Calculated properties

YIn2GaO6 (R3) by MACE-MPA-0 (machine-learned potential) (remark: without LO-TO splitting) -> highest Γ-point phonon frequency 584 1/cm
HfZr2TiO8 (C222) by DFT (PBEsol) (remark: without LO-TO splitting) -> highest Γ-point phonon frequency 809 1/cm
MgHgZnS3 (P3m1) by PET-MAD-S 1.6 (machine-learned potential) (remark: without LO-TO splitting) -> highest Γ-point phonon frequency 312 1/cm
rock-salt PbSe (Fm-3m), +3% uniaxial strain along [110] by DFT (LDA) (remark: without LO-TO splitting) -> highest Γ-point phonon frequency 55 1/cm [measured: unstrained PbSe (Fm-3m): zone-centre TO phonon = 44 cm⁻¹ (300 K)]
LiBiH6 (R-3) by AM05 (remark: without LO-TO splitting) -> highest Γ-point phonon frequency 1442 1/cm
tetragonal tungsten disilicide (I4/mmm), (001) in-plane biaxial strain of -1.2% by PET-MAD-S 1.6 (machine-learned potential) (remark: without LO-TO splitting) -> highest Γ-point phonon frequency 455 1/cm [measured: WSi2 (I4/mmm): highest zone-centre phonon = 450 cm⁻¹ (film, Raman scattering)]
PbCdSeTe (R3m), -1.6% [0001] uniaxial strain by DFT (LDA) (remark: without LO-TO splitting) -> highest Γ-point phonon frequency 135 1/cm
B2 InY (Pm-3m), on the lattice of MgY by DFT (r2SCAN) (remark: without LO-TO splitting) -> highest Γ-point phonon frequency 119 1/cm
NaBiSn2O6 (P4/mmm) by DFT (PBEsol) (remark: without LO-TO splitting) -> highest Γ-point phonon frequency 758 1/cm
Pb2SSe (Pmmn), fixed Sn2SSe cell by MACE-MPA-0 (machine-learned potential) (remark: without LO-TO splitting) -> highest Γ-point phonon frequency 209 1/cm
Cs4Au6S5 (P31m), +1% [0001] uniaxial strain by DFT (PBEsol) (remark: without LO-TO splitting) -> highest Γ-point phonon frequency 356 1/cm
ferroelectric orthorhombic hafnia, (001) in-plane biaxial strain of +3%, no out-of-plane cell relaxation by DFT (PBEsol) (remark: without LO-TO splitting) -> highest Γ-point phonon frequency 695 1/cm [measured: unstrained HfO2 (P21/c): highest zone-centre phonon = 773 cm⁻¹ (Raman scattering)]
NaLaRu2O6 (P4/mmm) by MACE-MPA-0 (machine-learned potential) (remark: without LO-TO splitting) -> highest Γ-point phonon frequency 723 1/cm
V4AlTe8 (F-43m) by SevenNet-0 (machine-learned potential) (remark: without LO-TO splitting) -> highest Γ-point phonon frequency 270 1/cm
ruthenium diselenide (RuSe2) (Pnnm) by PET-OMat-S (machine-learned potential) (remark: without LO-TO splitting) -> highest Γ-point phonon frequency 276 1/cm
Mg3S2Te (P3m1) by SevenNet-0 (machine-learned potential) (remark: without LO-TO splitting) -> highest Γ-point phonon frequency 346 1/cm